| Compound | Symmetry | Functional | Result | experiment |
|---|---|---|---|---|
| KNpTe2 | R-3m | r2SCAN+rVV10 shifted to the HSE06 gap | ordinary refractive index at 589 nm 3.40; n (E ∥ c, λ = 589 nm) 2.52 | - |
| tetragonal CaCu2GeSe4 | I-42m, no. 121 | r2SCAN shifted to the HSE06 gap | ordinary refractive index at 589 nm 3.21; n (E ∥ c, λ = 589 nm) 3.16 | - |
| orthorhombic potassium trifluoroargentate(II) | Pnma, no. 62 | r2SCAN shifted to the HSE06 gap | RI at 589 nm (along a) 2.55; b-axis refractive index at 589 nm 3.26; n (E ∥ c, λ = 589 nm) 2.45 | - |
| tetragonal NaPa(AsO4)2 | I-4m2, no. 119 | r2SCAN shifted to the HSE06 gap | ordinary refractive index at 589 nm 1.89; n (E ∥ c, λ = 589 nm) 2.03 | - |
| xenotime YPO4 | I41/amd | r2SCAN shifted to the HSE06 gap | ordinary refractive index at 589 nm 1.72; n (E ∥ c, λ = 589 nm) 1.79 | refractive index 1.721 (xenotime, at 589 nm, in the basal plane), refractive index 1.816 (xenotime, at 589 nm, along c, natural mineral) |
| monoclinic Tl2LaTbSe4 | P2/m, no. 10 | r2SCAN+rVV10 shifted to the HSE06 gap | b-axis refractive index at 589 nm 2.95; RI at 589 nm (along a) 2.95; n(589 nm, E ⊥ ab) 3.01 | - |
| TlMn2In2Cl7 | C2/m | r2SCAN+U+rVV10 shifted to the HSE06 gap | b-axis refractive index at 589 nm 2.08; refractive index at 589 nm nearly normal to the bc plane 2.09; refractive index n for 589 nm light polarised at 7° to the c axis 2.11 | - |
| orthorhombic LaVSe3 | Pnma, no. 62 | r2SCAN shifted to the HSE06 gap | RI at 589 nm (along a) 3.29; b-axis refractive index at 589 nm 3.54; n (E ∥ c, λ = 589 nm) 3.68 | - |
| Rb2KTlI4 | P2/m | r2SCAN shifted to the HSE06 gap with spin–orbit coupling | refractive index at 589 nm nearly normal to the bc plane 1.93; refractive index n for 589 nm light polarised at 3° to the c axis 1.94; b-axis refractive index at 589 nm 1.95 | - |
| orthorhombic La3AsSe6 | Cmc21, no. 36 | r2SCAN+rVV10 shifted to the HSE06 gap | RI at 589 nm (along a) 3.03; b-axis refractive index at 589 nm 3.08; n (E ∥ c, λ = 589 nm) 3.29 | - |
| Na2Ag3OsO6 | C2/m | r2SCAN shifted to the HSE06 gap | refractive index n for 589 nm light polarised at 12° to the c axis 1.92; b-axis refractive index at 589 nm 3.08; refractive index for 589 nm light polarised at an angle of 30° to the a-axis 3.22 | - |
| triclinic CaFe2NpO6 | P1, no. 1 | r2SCAN+U shifted to the HSE06 gap | refractive index for 589 nm light polarised at an angle of 32° to the a-axis 1.89; refractive index n for 589 nm light polarised at 44° to the c axis 2.40; index of refraction at 13° to the b-axis for a wavelength of 589 nm 2.61 | - |
| La2HfN2S2 | I4/mmm | r2SCAN shifted to the HSE06 gap | ordinary refractive index at 589 nm 2.92; n (E ∥ c, λ = 589 nm) 2.98 | - |
| monoclinic Rb2Sc2HfTe6 | C2/m, no. 12 | r2SCAN shifted to the HSE06 gap with spin–orbit coupling | n(589 nm, E ⊥ ab) 2.86; b-axis refractive index at 589 nm 3.81; RI at 589 nm (along a) 3.87 | - |
| monoclinic Ga2TeS2 | Cc, no. 9 | r2SCAN+rVV10 shifted to the HSE06 gap | refractive index for 589 nm light polarised at an angle of 18° to the a-axis 2.78; b-axis refractive index at 589 nm 2.81; refractive index n for 589 nm light polarised at 47° to the c axis 2.86 | - |
| PbMnInBr5 | C2/c | r2SCAN+U+rVV10 shifted to the HSE06 gap | refractive index n for 589 nm light polarised at 12° to the c axis 2.09; refractive index for 589 nm light polarised at an angle of 11° to the a-axis 2.14; b-axis refractive index at 589 nm 2.17 | - |
| orthorhombic BaLaCuSe2S | Cmcm, no. 63 | r2SCAN+rVV10 shifted to the HSE06 gap | RI at 589 nm (along a) 2.72; b-axis refractive index at 589 nm 2.65; n (E ∥ c, λ = 589 nm) 2.70 | - |
| WSe2 | P-6m2 | r2SCAN+rVV10 shifted to the HSE06 gap | ordinary refractive index at 589 nm 4.60; n (E ∥ c, λ = 589 nm) 2.93 | WSe2 (P63/mmc): refractive index 3.99 (at 1550 nm, in the basal plane, spectroscopic ellipsometry), refractive index 4.5 |
| AgMgScF6 | P-31c | r2SCAN shifted to the HSE06 gap | ordinary refractive index at 589 nm 1.50; n (E ∥ c, λ = 589 nm) 1.48 | - |
| C18H32MnN2O8P2 | P-1 | r2SCAN+rVV10 shifted to the HSE06 gap | index of refraction at 27° to the b-axis for a wavelength of 589 nm 1.55; refractive index for 589 nm light polarised at an angle of 32° to the a-axis 1.69; refractive index n for 589 nm light polarised at 35° to the c axis 1.79 | - |
| rhombohedral Sr7Zr(BO3)6 | R-3, no. 148 | r2SCAN shifted to the HSE06 gap | ordinary refractive index at 589 nm 1.72; n (E ∥ c, λ = 589 nm) 1.73 | - |
| PbZrO3 | I4/mcm | r2SCAN shifted to the HSE06 gap | ordinary refractive index at 589 nm 2.48; n (E ∥ c, λ = 589 nm) 2.50 | PbZrO3 (Pbam): refractive index 2.2 (at 589 nm, greatest principal value) |
| monoclinic CuSbBO5 | C2/c, no. 15 | r2SCAN shifted to the HSE06 gap | refractive index n for 589 nm light polarised at 10° to the c axis 1.81; refractive index at 589 nm nearly normal to the bc plane 1.95; b-axis refractive index at 589 nm 2.01 | - |
| monoclinic LiTl2TaS4 | C2, no. 5 | r2SCAN+rVV10 shifted to the HSE06 gap | b-axis refractive index at 589 nm 2.72; refractive index n for 589 nm light polarised at 12° to the c axis 2.75; refractive index for 589 nm light polarised at an angle of 53° to the a-axis 2.77 | - |
| monoclinic Ca2NiCoSi4O12 | C2, no. 5 | r2SCAN+U shifted to the HSE06 gap | refractive index n for 589 nm light polarised at 33° to the c axis 1.72; b-axis refractive index at 589 nm 1.74; refractive index for 589 nm light polarised at an angle of 49° to the a-axis 1.76 | - |
| tetragonal Mg14CoMnO16 | P4/mmm, no. 123 | r2SCAN+U shifted to the HSE06 gap | ordinary refractive index at 589 nm 1.74; n (E ∥ c, λ = 589 nm) 1.75 | - |
| triclinic SrAg2ZrCl8 | P-1, no. 2 | r2SCAN+rVV10 shifted to the HSE06 gap | index of refraction at 16° to the b-axis for a wavelength of 589 nm 1.88; refractive index n for 589 nm light polarised at 19° to the c axis 1.94; refractive index for 589 nm light polarised at an angle of 27° to the a-axis 1.98 | - |
| orthorhombic BaMnS2 | Pnma, no. 62 | r2SCAN+rVV10 shifted to the HSE06 gap | RI at 589 nm (along a) 2.41; b-axis refractive index at 589 nm 2.44; n (E ∥ c, λ = 589 nm) 2.46 | - |
| RaCoO3 | P63/mmc | r2SCAN+U shifted to the HSE06 gap | ordinary refractive index at 589 nm 2.31; n (E ∥ c, λ = 589 nm) 2.66 | - |
| NaHg2InS4 | I-42m | r2SCAN+rVV10 shifted to the HSE06 gap | ordinary refractive index at 589 nm 2.74; n (E ∥ c, λ = 589 nm) 2.61 | - |
| CsYI4 | C2/c | r2SCAN+rVV10 shifted to the HSE06 gap | refractive index n for 589 nm light polarised at 47° to the c axis 1.84; b-axis refractive index at 589 nm 1.86; refractive index for 589 nm light polarised at an angle of 25° to the a-axis 1.86 | - |
| trigonal KNaNbCl6 | P-31c, no. 163 | r2SCAN+rVV10 shifted to the HSE06 gap | ordinary refractive index at 589 nm 1.69; n (E ∥ c, λ = 589 nm) 1.72 | - |